DFT results

- NiPdAg2O4 (P2/m): PBEsol+U average volume per atom 12.2 Å³ per atom
- Ag1 Br1 I5 Na2 Y1 (P1): HSE06 hybrid DFT average volume per atom 39.0 Å³ per atom
- Ag1 Al1 Se4 Sn1 (I4̄): r2SCAN meta-GGA average volume per atom 27.5 Å³ per atom
- Br1 Ca1 N1 Sr1 (R3̄m): r2SCAN meta-GGA average volume per atom 22.4 Å³ per atom
- Ca4 Cd1 Mg1 Pd4 (C2/m): DFT (PBEsol) average volume per atom 22.0 Å³ per atom
- Zr3SiSe (Cmcm): vdW-DF3-opt1 average volume per atom 20.4 Å³ per atom
- kesterite Ag₂ZnSnTe₄, ε_biax = +0.75% in the (001) plane: r2SCAN+SOC average volume per atom 32.4 Å³ per atom
- Cs1 H2 Pd1 Rb1 (R3m): PET-OMat-S (machine-learned potential) average volume per atom 31.8 Å³ per atom
- Cl2 Cs1 (C2/m): BEEF-vdW average volume per atom 42.0 Å³ per atom
- Nb1 S3 Se3 W2 (Cm): rVV10 average volume per atom 20.3 Å³ per atom
- TiFeTe (F-43m): vdW-DF3-opt1 average volume per atom 16.6 Å³ per atom
- In2SSe2 (Cm): r2SCAN meta-GGA average volume per atom 28.9 Å³ per atom
- O4 Sc1 Sr2 (I4/mmm): DFT (PBEsol) average volume per atom 14.7 Å³ per atom
- ordered Sc₀.₇₅In₀.₂₅N (P4̄3m): AM05 average volume per atom 14.6 Å³ per atom
- S (Cmme), at a pressure of 8 GPa: rVV10 average volume per atom 19.4 Å³ per atom; vs lab value: S (Fddd) at ambient pressure: volume = 25.76 Å³/atom (298 K, diffraction)
- Hf3TaC4 (Pmmm): r2SCAN-L average volume per atom 12.1 Å³ per atom
- Hf5NbAu2 (P-4m2): r2SCAN+rVV10 average volume per atom 19.4 Å³ per atom
- Bi1 Cs1 H1 Y1 (P3m1): HSE06 hybrid DFT average volume per atom 38.9 Å³ per atom
- Cd1 Pb6 S1 Te6 (R3m): DFT (PBEsol) average volume per atom 31.2 Å³ per atom
- 3R-InSe, ε_biax = -2% in the (0001) plane: r2SCAN+D3(BJ) average volume per atom 28.8 Å³ per atom
- B20 PtAl (P213), +1.6% biaxial strain in the (111) plane: HSE06 hybrid DFT average volume per atom 14.7 Å³ per atom
- Be2 Br6 Cs1 K1 (Cm), ε_biax = -0.75% in the (100) plane: PBEsol+D3(BJ) average volume per atom 27.7 Å³ per atom
- orthorhombic perovskite YInO₃, at a pressure of 6 GPa: r2SCAN meta-GGA average volume per atom 12.5 Å³ per atom; vs lab value: YInO3 (P63cm) at ambient pressure: volume = 13.86 Å³/atom (diffraction)
- Cs1 I3 Li2 (P4̄m2), at a pressure of 4 GPa: HSE06 hybrid DFT average volume per atom 31.7 Å³ per atom